Simulation summary

| crystal | symmetry | system | expt. | method | remark | result |
|---|---|---|---|---|---|---|
| HgZnGa4S8 | C2 | at 3 GPa | - | revPBE | - | hole eff. mass (directional harmonic avg.) 0.450 m0 |
| Mn2Ir3Pt3B2 | P4mm, No. 99 | - | - | PBE | - | mean atomic volume 14 Å^3/atom |
| MgCd2O3 | P-3m1, No. 164 | (0001) plane strained biaxially by -1% | - | MACE-MPA-0 (machine-learned potential) | without LO-TO splitting | highest phonon wavenumber at q = 0 (without LO–TO splitting) 497 cm-1 |
| CoCuAl | F-43m, No. 216 | (111) plane strained biaxially by +0.5% | - | PW91 | - | electronic DOS in a window of about ±0.2 eV centered on the Fermi energy 1.099 states/eV per atom; mean carrier speed at the Fermi energy 2.486 10⁵ m/s; spin polarization ratio near the Fermi energy -50.11 %; maximum site-projected spin moment 0.889 μ_B |
| Na5LiF6 | C2/m | - | - | HSE06@PBE | - | theoretical bandgap 8.5 eV |
| zinc-blende GaAs | F-43m | - | volume = 22.59 Å³/atom (diffraction) | PBE | - | mean atomic volume 24 Å^3/atom |
| iron monoboride | Pnma, No. 62 | (010) plane strained biaxially by -2% | - | PBEsol | - | maximum first-shell bond length around iron 2.125 angstrom; lattice strain perpendicular to the (010) planes 2.735 % |
| GaB5N6 | P-62m | - | - | LDA | - | mean atomic volume 9 Å^3/atom |
| WCrCN | I-4m2, No. 119 | external pressure of 6 GPa | - | r²SCAN | - | electronic DOS in a window of about ±0.2 eV centered on the Fermi energy 0.476 states/eV per atom; spin polarization ratio near the Fermi energy 14.33 %; maximum site-projected spin moment 2.616 μ_B |
| AlVAs2Br2 | I-4m2, No. 119 | (001) plane strained biaxially by +3% | - | PBEsol | doubtful | mean atomic volume 23 Å^3/atom |
| ZnBiF6 | R-3, No. 148 | +2.4% uniaxial deformation along [0001] | - | PBE | - | mean atomic volume 17 Å^3/atom |
| MgGa2S2Se2 | C2, No. 5 | - | - | PBEsol | - | theoretical bandgap 2.2 eV |
| rutile-type tungsten(IV) oxide | - | (110) plane strained biaxially by -1% | - | r²SCAN+SOC | - | theoretical bandgap 0.0 eV |
| TiV2NbO8 | Pmmm | at 20 GPa | - | AM05+U | - | total magnetic moment per atom 0.2 Bohr magnetons per atom |
| Ti2CdPb | Pmmm, No. 47 | - | - | PET-OMAD-S (machine-learned potential) | - | bulk elastic modulus 95 GPa |
| Mg5Zn2O7 | C2/m, No. 12 | - | - | HSE06@PBE | - | theoretical Eg^dir 5.405 eV |
| Al3As2Sb | P3m1, No. 156 | lattice parameters set to Ga3As2Sb values | - | PBEsol | - | C13 38.20 GPa; C33 131.4 GPa; C44 30.60 GPa; Poisson's ratio νH in the Hill approximation 0.281; polycrystalline longitudinal sound velocity 5.383 km/s; transverse wave speed cT in a polycrystalline solid 2.972 km/s |
| WMo3S8 | P-6m2, No. 187 | - | - | rev-vdW-DF2 | - | mean atomic volume 18 Å^3/atom |
| Pt2Cu3 | I4/mmm, No. 139 | - | - | r²SCAN | doubtful: it includes the strain energy of another functional's geometry | formation energy per atom -0.1 eV/atom |
| ScLaBiFeO6 | R3, No. 146 | -1.5% uniaxial deformation along [0001] | - | r²SCAN | not the ground state | total magnetic moment per atom 0.5 Bohr magnetons per atom |
| WTa3O8 | Pmmm, No. 47 | - | - | PBEsol | doubtful: it includes the strain energy of another functional's geometry | formation energy per atom -2.4 eV/atom |
| Mg2CdZn3O6 | R3, No. 146 | +2.4% uniaxial deformation along [0001] | - | PBEsol | - | theoretical Eg^dir 1.140 eV |
| Hf2SnSe6 | Immm, No. 71 | - | - | revPBE | - | electronic DOS in a window of about ±0.2 eV centered on the Fermi energy 0.420 states/eV per atom |
| GdAuAgIn4 | Pnma, No. 62 | - | - | PBE+U | - | mean atomic volume 24 Å^3/atom |